{"formula": "Hg2OI", "sg": "C2/c", "xc": "PBE+D3(BJ)", "a-axis length [Å]": 17.97, "unit-cell parameter b [Å]": 7.071, "unit cell dimension c [Å]": 6.658, "ρ [g cm⁻³]": 8.712, "mean NN distance [Å]": 2.392, "∠(a, c) of the conventional cell [degrees]": 101.2, "expt.": "a = 17.603, b = 6.981, c = 6.701 Å (crystal structure determination, on the paper's own axes)"}
{"formula": "Al2Zr5C3", "sg": "R-3m, no. 166", "case": "Ta_Zr (site 1 of 3), x_Ta = 6.67%", "xc": "GGA-PBEsol", "a-axis length [Å]": 3.288, "unit cell dimension c [Å]": 51.22, "average distance from the dopant site to its 6 nearest neighbors [Å]": 2.296, "lattice volume change on a per-atom basis [%]": -1.213}
{"formula": "ordered HfS0.4Se1.6", "sg": "P3m1, no. 156", "case": "Sb_Se (site 2 of 8), x_Sb = 4.17%", "xc": "PBE+D3(BJ)", "a-axis length [Å]": 3.690, "unit cell dimension c [Å]": 30.11, "average distance from the dopant site to its 3 nearest neighbors [Å]": 2.880, "lattice volume change on a per-atom basis [%]": -0.460}
{"formula": "ordered Si2.5Ge1.5C", "sg": "Cm, no. 8", "case": "Sn_Ge (site 2 of 3), 1-in-9 replacement", "xc": "r²SCAN", "a-axis length [Å]": 11.80, "unit-cell parameter b [Å]": 3.588, "unit cell dimension c [Å]": 8.910, "average distance from the dopant site to its 4 nearest neighbors [Å]": 2.464, "lattice volume change on a per-atom basis [%]": 1.937}
{"formula": "ordered Ge0.5Si0.5O2", "sg": "Cmmm, no. 65", "case": "Al_Si, 1-in-4 replacement", "xc": "GGA-PBE", "a-axis length [Å]": 6.186, "unit-cell parameter b [Å]": 6.205, "unit cell dimension c [Å]": 2.824, "average distance from the dopant site to its 6 nearest neighbors [Å]": 1.897, "lattice volume change on a per-atom basis [%]": 1.873}
{"formula": "TlPd2Li", "sg": "I4/mmm, no. 139", "case": "Cd_Tl, 1-in-8 replacement", "xc": "GGA-PBE", "a-axis length [Å]": 4.191, "unit cell dimension c [Å]": 7.537, "average distance from the dopant site to its 12 nearest neighbors [Å]": 2.847, "lattice volume change on a per-atom basis [%]": -0.510}
{"formula": "Y2TaNbO8", "sg": "C2", "case": "Ba substituting for Y (site 2 of 2), 1 in 4", "xc": "GGA-PBE", "a-axis length [Å]": 7.442, "unit-cell parameter b [Å]": 11.26, "unit cell dimension c [Å]": 5.297, "average distance from the dopant site to its 8 nearest neighbors [Å]": 2.656, "lattice volume change on a per-atom basis [%]": 7.429}
{"formula": "Cd4Mg2S3Se3", "sg": "P-3m1", "case": "I substituting for S (next to 6 Mg), 1 in 9", "xc": "GGA-PBE", "a-axis length [Å]": 3.955, "unit cell dimension c [Å]": 19.45, "average distance from the dopant site to its 6 nearest neighbors [Å]": 3.017, "lattice volume change on a per-atom basis [%]": 3.360}